Computed values

PBEsol+D3(BJ) gives GaInAsSb (Pmm2) a cell volume per atom of 27 Å³ per atom.
PBE+D3(BJ) gives Li (Fm-3m) a cell volume per atom of 19 Å³ per atom. As measured, it has a volume of 21.35 Å³/atom (diffraction).
PET-OMAD-S (machine-learned potential) gives SiC (P3m1) (+3% biaxial strain in the (10-10) plane) a cell volume per atom of 11 Å³ per atom. Experimentally, unstrained SiC (R3m) has a volume of 10.35 Å³/atom (diffraction).
WC gives Cd2InSbO2 (I4/mmm) a cell volume per atom of 18 Å³ per atom.
r2SCAN+rVV10 gives ZrNbS<sub>2</sub>Te<sub>2</sub> (P-6m2) a cell volume per atom of 24 Å³ per atom.
PBEsol gives thiospinel Co<sub>2</sub>NiS<sub>4</sub> a cell volume per atom of 14 Å³ per atom.
CHGNet 0.3.0 (machine-learned potential) gives Ag<sub>2</sub>InVO<sub>5</sub> (silver indium vanadium oxide) (P4mm) a cell volume per atom of 13 Å³ per atom.
PBE gives Zn<sub>2</sub>Pb<sub>4</sub>SeTe<sub>5</sub> (Pm) (-0.8% (010) biaxial strain) a cell volume per atom of 34 Å³ per atom.
PBE gives NiAs-type MnSb a cell volume per atom of 20 Å³ per atom. In experiments on MnSb (P63/mmc), the volume is 21.57 Å³/atom (diffraction).
PBE gives hexagonal ZnS a cell volume per atom of 20 Å³ per atom. As measured, it has a volume of 19.81 Å³/atom (diffraction).
PBEsol gives Cs<sub>3</sub>CuO (cesium copper oxide) (P6<sub>3</sub>/mmc) (uniaxial strain ε = +0.5% along [1-100]) a cell volume per atom of 37 Å³ per atom.
PBEsol predicts that AuZn<sub>3</sub> intermetallic (Pm-3m) has a cell volume per atom of 14 Å³ per atom. When AuZn3 (Pm-3n) is measured, the volume is 15.43 Å³/atom (diffraction).